| compound | symmetry | functional | remark | top optical phonon [cm⁻¹] | experiment |
|---|---|---|---|---|---|
| Lu4Ba3O9 | R3 | r²SCAN | without LO-TO splitting | 672 | - |
| Dy2SrO4 | Pnma | PBE0 | without LO-TO splitting | 623 | - |
| ScBiO4 | P2/c | r2SCANh | without LO-TO splitting | 697 | - |
| Zn3TeSe2 | Cc | HSEsol | without LO-TO splitting | 224 | - |
| scheelite-type WBaO4 | - | r2SCANh | without LO-TO splitting | 955 | highest zone-centre phonon 925 cm⁻¹ (spontaneous Raman) |
| malayaite (SnCaSiO5) | - | r2SCANh | without LO-TO splitting | 974 | - |
| NiAs2O4 | P42/mbc | r2SCAN+U | without LO-TO splitting | 826 | - |
| SmSbO4 | P-1 | r2SCANh | without LO-TO splitting | 791 | - |
| Sr2MnO6H6 | P2_1/c | r2SCAN+U | without LO-TO splitting | 3724 | - |
| O3-ScNaO2 | - | r²SCAN | without LO-TO splitting | 542 | - |
| SnPb3Te4 | P4/mmm | r2SCAN+rVV10 | without LO-TO splitting | 110 | Sn0.25Pb0.75Te (alloy, Fm-3m): highest zone-centre phonon 35.7 cm⁻¹ (film, 300 K, infrared reflectivity) |
| In7Te10 | R32 | r2SCAN+rVV10 | without LO-TO splitting | 198 | - |
| Zr4Sr3BaO12 | I4mm | r2SCANh | without LO-TO splitting | 796 | - |
| Al2CaO4 | P2_1 | r2SCAN+rVV10 | without LO-TO splitting | 900 | - |
| ZrSnO4 | Cmmm | r2SCANh | without LO-TO splitting | 780 | - |
| SrZn2O3 | Cmc21 | HSE | without LO-TO splitting | 569 | - |
| NdKO2 | R-3m | r2SCANh | without LO-TO splitting | 454 | - |
| TaNaO3 | R-3c | B3LYP | without LO-TO splitting | 947 | - |
| Cu2SiSe3 | Cc | r2SCAN+D4 | without LO-TO splitting | 435 | - |
| cubic Mg2Ge | - | HSE | without LO-TO splitting | 259 | - |
| RhFeCa3O6 | R-3c | r²SCAN | without LO-TO splitting | 661 | - |
| InGd3O6 | R-3 | r²SCAN | without LO-TO splitting | 594 | - |
| cryptomelane Mn6KO12 | I4/m | r2SCAN+U | without LO-TO splitting | 763 | - |
| Nb3Sc11O24 | P1 | HSE | without LO-TO splitting | 827 | - |
| Li2CaSiS4 | I-42m | r²SCAN | without LO-TO splitting | 525 | - |
| InCuGeS4 | I-4 | r2SCAN+rVV10 | without LO-TO splitting | 386 | - |
| CrCoO4 | Cmcm | r2SCAN+U | without LO-TO splitting | 983 | - |
| Sr2Sc2B4O11 | P-1 | r2SCAN0 | without LO-TO splitting | 1409 | - |
| Mg3MnTe4 | P-4m2 | r²SCAN | without LO-TO splitting | 287 | - |
| orthorhombic RbBF4 | Pnma | HSE | without LO-TO splitting | 1180 | - |
| TiZr3Pb4O12 | Pm | HSE | without LO-TO splitting | 781 | - |
| ThOTe | P4/nmm | HSE | without LO-TO splitting | 478 | - |